First-principles data

[PBE] MgZn2O3 (P-3m1, #164): theoretical energy gap = 1.97 eV [lab value: MgZn2O3 (alloy, P63mc): band gap = 3.99 eV (film, optical transmission)]